famatinite-type In0.25Ga0.75P
functional: PET-OMAD-S (machine-learned potential)
volume per atom: 21.3 Å3/atom

NaSrSb (P-62m)
functional: DFT (r2SCAN)
remark: doubtful: it includes the strain energy of another functional's geometry
ΔE_f: -1.03 eV atom⁻¹

CsAu3Se2 (P-3m1, No. 164)
functional: DFT (r2SCAN)
ΔE_f: -0.54 eV atom⁻¹

rock salt CdO, -1.5% (111) biaxial strain
functional: PBE+D3(BJ)
remark: without LO-TO splitting
highest optical phonon frequency at Γ: 268 cm⁻¹
experiment: unstrained CdO (rocksalt, Fm-3m): highest zone-centre phonon 262 cm⁻¹ (infrared measurements)

ScAlNAs (P3m1)
functional: DFT-PBEsol
remark: without LO-TO splitting
highest optical phonon frequency at Γ: 646 cm⁻¹

cubic CdTe, +0.5% (001) biaxial strain
functional: PET-OMat-S+D3(BJ) (machine-learned potential)
ΔE vs. the undeformed cell: 0.113 meV per atom
half-trace of the in-plane stress tensor (compression negative): 0.116 GPa

ScGa2AlN4 (P-42m, No. 111)
functional: PET-OMat-S (machine-learned potential)
C44: 100.9 GPa
polycrystalline Poisson's ratio ν (Hill average): 0.294
longitudinal wave velocity of the polycrystalline aggregate: 7.581 km s⁻¹
v_t (polycrystal): 4.094 km s⁻¹
Debye temperature derived from elastic moduli: 590.9 K

YNi2P2 (I4/mmm, No. 139)
functional: DFT (LDA)
near-Fermi-level density of states (DOS, window half-width ≈ 0.2 eV): 0.291 states/eV per atom

Cu2InGaO4 (R-3m, No. 166)
functional: DFT-PBEsol
remark: doubtful
average high-frequency dielectric constant: 5.729
isotropic average of the lattice thermal conductivity tensor at 300 K: 11.86 W/(m K)
300 K lattice thermal conductivity (LTC) transverse to the c axis: 9.947 W/(m K)
c-axis phonon thermal conductivity κ_ph at T = 300 K: 15.69 W/(m K)
directionally averaged lattice thermal conductivity at 300 K without isotope scattering: 12.01 W/(m K)
isotropically averaged refractive index n(λ → ∞): 2.394

rock-salt TiC (Fm-3m)
functional: DFT-PBE
near-Fermi-level density of states (DOS, window half-width ≈ 0.2 eV): 0.148 states/eV per atom

CsCl-type RuSi (Pm-3m, No. 221)
functional: WC
remark: doubtful
near-Fermi-level density of states (DOS, window half-width ≈ 0.2 eV): 0.113 states/eV per atom

TaMoN (R3m)
functional: DFT (r2SCAN)
remark: without LO-TO splitting
highest optical phonon frequency at Γ: 622 cm⁻¹

B2 AuZn
functional: DFT-PBE
volume per atom: 16.2 Å3/atom
experiment: volume 15.48 Å³/atom (diffraction)

In2AlN3 (I-4m2, No. 119)
functional: PET-MAD-S 1.6 (machine-learned potential)
volume per atom: 13.7 Å3/atom

LiPtAl2 (Fm-3m, No. 225), at the lattice parameters of LiPtGa2
functional: DFT-PBEsol
remark: without LO-TO splitting
highest optical phonon frequency at Γ: 417 cm⁻¹

Pt2Ga3 (P-3m1, No. 164)
functional: DFT-PBEsol
near-Fermi-level density of states (DOS, window half-width ≈ 0.2 eV): 0.228 states/eV per atom
isotropically averaged Drude plasma energy: 5.120 eV
ħω_p,ab: 5.592 eV
ω_p ∥ c: 4.012 eV
direction-averaged resistivity scaling figure of merit (ρ_0λ): 16.99 10⁻¹⁶ Ω m²
ρλ perpendicular to the c-axis: 14.70 10⁻¹⁶ Ω m²

Rb (Im-3m, No. 229), ε_biax = +1.6% in the (001) plane, all other strains zero
functional: DFT (r2SCAN)
ρλ perpendicular to the c-axis: 27.08 10⁻¹⁶ Ω m²
product of resistivity and electron mean free path along the c direction: 27.24 10⁻¹⁶ Ω m²
ΔE vs. the undeformed cell: 0.762 meV per atom
half-trace of the in-plane stress tensor (compression negative): 0.080 GPa

cubic LiI, pressure: 2 GPa
functional: PET-OMAD-S (machine-learned potential)
volume per atom: 23.8 Å3/atom
experiment: LiI (Fm-3m) at ambient pressure: volume 27.00 Å³/atom (diffraction)

rock salt LaS
functional: DFT-PBEsol
mass density: 5.802 g/cc
avg. NN distance r_NN: 2.903 Å
length of lattice vector a: 5.806 Å
average distance from the S site to its 6 nearest neighbors: 2.903 Å
experiment: density 5.75 g/cm³ (cubic), a = 5.86 Å (NaCl type)

delafossite CuInO2
functional: HSE03
calculated minimum vertical band gap: 2.363 eV

cubic Mg2Si, -0.8% (001) biaxial strain
functional: DFT-PBEsol
Debye temperature derived from elastic moduli: 579.1 K
experiment: unstrained Mg2Si (Fm-3m): Debye temperature 450 K (300 K)

Ga3BP4 (P-43m)
functional: PET-OMAD-S (machine-learned potential)
G_Hill: 52.93 GPa
VRH Young's modulus: 134.2 GPa
highest Γ-point phonon frequency of the simulation cell: 580.2 cm⁻¹
energy of mixing ΔE_mix (reference states: BP and GaP, both in space group F-43m): 123.0 meV per atom
polycrystalline Poisson's ratio ν (Hill average): 0.268
empirical Vickers hardness estimate: 7.993 GPa

wurtzite CdS (P6_3mc, No. 186), pressure: 6 GPa
functional: DFT (r2SCAN)
electron effective mass m*: 0.16 mₑ
experiment: CdS (wurtzite, P63mc) at ambient pressure: electron mass 0.205 m_e (single crystal, exciton magneto-absorption)

alpha-LiAlO2 (R-3m, No. 166), ε_[0001] = -1.5%, uniaxial
functional: PET-OMat-S (machine-learned potential)
volume per atom: 8.1 Å3/atom
experiment: unstrained LiAlO2 (P41212): volume 10.52 Å³/atom (diffraction)

ordered In0.5Ga0.5N (P-4m2, No. 115), ε_[001] = +2.4%, uniaxial
functional: DFT-PBEsol
length of lattice vector a: 3.305 Å
unit cell dimension c: 4.891 Å
mass density: 6.607 g/cc
avg. NN distance r_NN: 2.017 Å
shortest Ga nearest-neighbour distance: 1.976 Å
maximum first-shell bond length around gallium: 1.976 Å

zinc-blende BeSe (F-43m), -2.4% uniaxial strain along [110]
functional: GFN1-xTB (tight binding)
volume per atom: 16.7 Å3/atom

Li3Ag (Pm-3m, No. 221)
functional: DFT-PBEsol
mass density: 3.297 g/cc
avg. NN distance r_NN: 2.840 Å
length of lattice vector a: 4.017 Å
mean Li–neighbor distance (12 nearest neighbors): 2.840 Å
mean Ag–neighbor distance (12 nearest neighbors): 2.840 Å

cubic GaAs, ε_[110] = +2.4%, uniaxial
functional: PET-OMat-S (machine-learned potential)
isotropic average of the lattice thermal conductivity tensor at 300 K: 29.60 W/(m K)
directionally averaged lattice thermal conductivity at 300 K without isotope scattering: 30.19 W/(m K)
experiment: unstrained GaAs (F-43m): thermal conductivity 46 W/(m K) (300 K)

TiNiSi (F-43m, No. 216), pressure: 10 GPa
functional: BLYP
calculated minimum vertical band gap: 1.332 eV

wurtzite AlN (P63mc), -1% biaxial strain in the (0001) plane
functional: DFT (LDA)
calculated minimum vertical band gap: 4.343 eV
experiment: unstrained AlN (P63mc): band gap 6.02 eV (298 K, direct)

CaMg2Bi2 (P-3m1, No. 164), pressure: 2 GPa
functional: PET-OMAD-S (machine-learned potential)
remark: without LO-TO splitting
highest optical phonon frequency at Γ: 243 cm⁻¹

LiAlTe2 (I-42d)
functional: DFT-PBEsol
ΔE_f: -0.66 eV atom⁻¹